DFT results

At the HSE12 level, Ag4Hg in Immm shows a N(E) within ~0.2 eV of EF of 0.225 states/eV per atom.
According to HSE06@PBE, a two-dimensional (2D) nanosheet of tin disulfide (-2.4% in-plane biaxial strain) has an ionisation energy of 7.16 eV.
At the r²SCAN+SOC level, HfBaP2 in R-3m shows a formation energy from the elements of -1.32 eV/atom.
At the revTPSS level, PdHfZr2Si4 in Pm (uniaxial strain ε = +1.2% along [100]) shows a N(E) within ~0.2 eV of EF of 0.502 states/eV per atom.
At the DD-RSH-CAM level, InLuC3N6 in R3 shows a computed minimum direct band gap of 5.342 eV and a median photon energy hν for optical transitions of 9.585 eV.
At the r2SCAN level, InGaAlN3 in P-4m2 (Pmm2 order with 40% unlike pairs) shows a mass density of 5.687 g/cm3 and an average nearest-neighbour interatomic distance of 1.970 Å.
According to SevenNet-l3i5 (machine-learned potential), NiAs-type vanadium monosulfide (at a pressure of 10 GPa) has a cell volume per atom of 12.6 Å³/atom. As measured, VS (P63/mmc) at ambient pressure has a volume of 14.21 Å³/atom (diffraction).
According to optPBE-vdW, Y3Mg2 in P4/mmm (at a pressure of 4.5 GPa) has a N(E) within ~0.2 eV of EF of 1.222 states/eV per atom.